Task: estimate the DFT-r2SCAN result for BeGaAlTe4 (I-4) (biaxially strained by +1.6% in the (001) plane, cell otherwise fixed) (remark: without LO-TO splitting).
Answer: highest phonon wavenumber at q = 0 (without LO–TO splitting) 427 cm-1

Task: estimate the DFT-r2SCAN result for SrHfP2O8 (C2/m) (remark: without LO-TO splitting).
Answer: highest phonon wavenumber at q = 0 (without LO–TO splitting) 1210 cm-1

Task: estimate the DFT-r2SCAN result for V3Zn6Al2Ga (C2/m) ((001) in-plane biaxial strain of -0.75%) (remark: without LO-TO splitting).
Answer: highest phonon wavenumber at q = 0 (without LO–TO splitting) 367 cm-1

Q: What does DFT-PBEsol give for InGa2AsSb2 (P3m1) ((10-10) in-plane biaxial strain of -3%) (remark: without LO-TO splitting)?
A: The highest phonon wavenumber at q = 0 (without LO–TO splitting) is 227 cm-1.

Task: estimate the DFT-PBEsol result for MgCdZn4S6 (P3m1) (remark: without LO-TO splitting).
Answer: highest phonon wavenumber at q = 0 (without LO–TO splitting) 393 cm-1

Q: What does PET-OMat-S (machine-learned potential) give for BeZnGe2N4 (I-4) (remark: without LO-TO splitting)?
A: The highest phonon wavenumber at q = 0 (without LO–TO splitting) is 724 cm-1.

Task: estimate the DFT-HSE06 result for cinnabar-type HgTe ((11-20) in-plane biaxial strain of -2%) (remark: without LO-TO splitting).
Answer: highest phonon wavenumber at q = 0 (without LO–TO splitting) 181 cm-1
In the lab, HgTe (zinc blende, F-43m) shows a highest zone-centre phonon of 116 cm⁻¹ (film, 1.5 K, resonant Raman scattering).

Q: What does HSE06+D3 give for PS (C2/c) (at 1 GPa) (remark: without LO-TO splitting)?
A: The highest phonon wavenumber at q = 0 (without LO–TO splitting) is 493 cm-1.